Calculated properties

In₃AlGa₂N₆ (P31m), neutral vacant N site (VN) (next to 1 Ga and 3 In), 36 atoms per supercell, pure elements as reference; PBE+D3(BJ) (remark: doubtful: it includes the strain energy of another functional's geometry); formation energy E_f: 1.22 eV
SnSb2S2Te2 (R-3m), neutral Sb vacancy, 28-atom cell; DFT-r2SCAN; average DOS within approximately ±0.4 eV of the Fermi level: 0.363 states/eV per atom
Li₅ScN₂Te (P4/mmm), neutral Li interstitial (Liᵢ), 36 atoms per supercell, pure elements as reference; PET-OMat-S (machine-learned potential); formation energy E_f: 0.03 eV
PdPb2Sn2 (P2/c), (100) surface, 18.1 Å film; DFT-PBEsol; average DOS within approximately ±0.2 eV of the Fermi level: 0.447 states/eV per atom
MoCoSi (F4̄3m), (110) surface, 9.7 Å thick film; RPBE; work function φ: 4.36 eV
ordered In₀.₅Ga₀.₅P₀.₂₅As₀.₅Sb₀.₂₅ (Pmm2); MACE-MPA-0 (machine-learned potential); B0: 54 GPa
antiperovskite Ca3NBi (Pm-3m); DFT-PBEsol; length of lattice vector a: 4.853 Å [experiment: a = 4.888 Å (cubic Pm3m anti-perovskite, 305 K)]
Ge₂BiSbTe₅ (Cm); DFT-r2SCAN; length of lattice vector a: 13.68 Å; lattice constant b: 6.129 Å; lattice constant c: 9.642 Å; D_calc: 6.274 g cm⁻³; average nearest-neighbor distance ⟨dNN⟩: 2.818 Å; lattice angle β of the conventional cell: 133.1 deg
GaBiO3 (R3c); MACE-MPA-0 (machine-learned potential); Γ-point frequency of the computational cell's topmost phonon branch: 613.9 cm^-1
ordered W₀.₅Mo₀.₅Te₂ (P6̄m2), neutral vacant W site (VW), 24 atoms per supercell, pure elements as reference; DFT (LDA) (remark: doubtful: it includes the strain energy of another functional's geometry); formation energy E_f: 2.71 eV
LiAgSe (P21), (100) surface, 12.3 Å film; vdW-DF-cx; theoretical E_gap: 1.44 eV
erlichmanite (OsS₂); PW91 (remark: doubtful: the average over energy may be far from the value at the Fermi level itself, and can even change the other way); average DOS within approximately ±0.4 eV of the Fermi level: 0.050 states/eV per atom
chalcopyrite MgSiP₂ (I4̄2d), neutral vacant P site (VP), 32 atoms per supercell, pure elements as reference; PET-OMat-S+D3(BJ) (machine-learned potential); formation energy E_f: 2.72 eV
Ba₂AlAs (Amm2), (010) surface, 5.1 Å thick film; DFT-PBE; theoretical E_gap: 0.00 eV
TaSiC2 (P63mc), neutral Si-on-C antisite (next to 1 Si and 3 Ta), 32-atom cell, from the pure elements; DFT-PBEsol; formation energy E_f: 2.41 eV
ordered Hf₀.₂₅Ti₀.₇₅N (C2/m), (010) surface, 7.6 Å thick film; DFT-r2SCAN; average DOS within approximately ±0.2 eV of the Fermi level: 0.481 states/eV per atom
LuCu₅ (I4̄m2), neutral Lu-on-Cu antisite defect (LuCu) (6-fold site), -2% biaxial strain in the (001) plane, 24-atom supercell; BLYP; average DOS within approximately ±0.4 eV of the Fermi level: 0.386 states/eV per atom
Mo₃CrN₄ (P3̄m1); DFT-r2SCAN; average DOS within approximately ±0.2 eV of the Fermi level: 0.439 states/eV per atom
CsCNO (Pnma); DFT-PBE (remark: doubtful: it includes the strain energy of another functional's geometry); formation enthalpy: -1.03 eV atom⁻¹
Al₃NPAs (P3m1); PET-OMat-S (machine-learned potential); formation enthalpy: -0.51 eV atom⁻¹
Al4PAs3 (Cm), (010) surface, 8.0 Å film; DFT-PBE; theoretical direct band gap: 1.476 eV
KAlMo₂O₈ (P3̄m1); DFT-r2SCAN; length of lattice vector a: 5.555 Å; lattice constant c: 7.002 Å; D_calc: 3.425 g cm⁻³; average nearest-neighbor distance ⟨dNN⟩: 1.858 Å; min. internuclear distance: 1.727 Å [experiment: a = 5.545, c = 7.07 Å, density 3.4 g/cm³ (X-ray density)]
4H-ZnSe (P63mc), (10-10) surface, 3.5 Å film; PET-OMat-S (machine-learned potential); specific surface energy: 0.23 J/m2 [experiment: ZnSe (F-43m): surface energy 0.6 J/m² ((110) face, fracture energy, fracture experiments)]
Nb₄CN₂ (I4̄m2), (100) surface, 10.9 Å thick film; PET-OMat-S (machine-learned potential); specific surface energy: 1.47 J/m2
YTh₃P₈ (Pm), As-for-P substitution (AsP) (site 7 of 8), 1 in every 16 substituted; DFT-r2SCAN; length of lattice vector a: 7.079 Å; lattice constant b: 3.825 Å; lattice constant c: 9.528 Å; ⟨d⟩ from the doped site to its 7 NNs: 2.978 Å; relative change in volume per atom: 0.643 %
AlBN2, sheet; DFT-PBE; electron affinity: 1.96 eV
CrB, film, in (001) orientation,, ≈7 Å thick, Cr → V substitution at the outermost Cr sites; DFT-PBE; average nearest-neighbor distance ⟨dNN⟩: 1.953 Å; vertical distance between the top and bottom atoms: 5.812 Å; substituent–host NN distance in the slab: 2.139 Å
Co (Fm3̄m); DFT (LDA); average DOS within approximately ±0.4 eV of the Fermi level: 1.307 states/eV per atom; near-EF spin polarization: -41.64 %; maximum site-projected spin moment: 1.568 μB [experiment: Co (cubic close-packed (fcc), nanocrystalline, Fm-3m): ordered moment 1.8 μB (film, 21.6 nm, for Co, 300 K, SQUID magnetometry)]
MoSiC2 (P63mc); PET-OMAD-S (machine-learned potential); formation enthalpy: 0.27 eV atom⁻¹
Ni₂B (I4/mcm); DFT-PBEsol; mean atomic volume: 8.5 Å3/atom [experiment: volume 8.82 Å³/atom (diffraction)]
ordered Mg₀.₂₅Zn₀.₇₅Ge₀.₅Si₀.₅N₂ (P1); DFT-r2SCAN; mean atomic volume: 10.9 Å3/atom
PdCoOSe (R3m); PET-MAD-S 1.6 (machine-learned potential); elastic constant C44: 25.98 GPa; Poisson's ratio (Hill): 0.354; longitudinal wave velocity of the polycrystalline aggregate: 5.094 km s⁻¹; transverse elastic wave velocity in the polycrystal: 2.420 km s⁻¹; ΘD (elastic): 337.8 K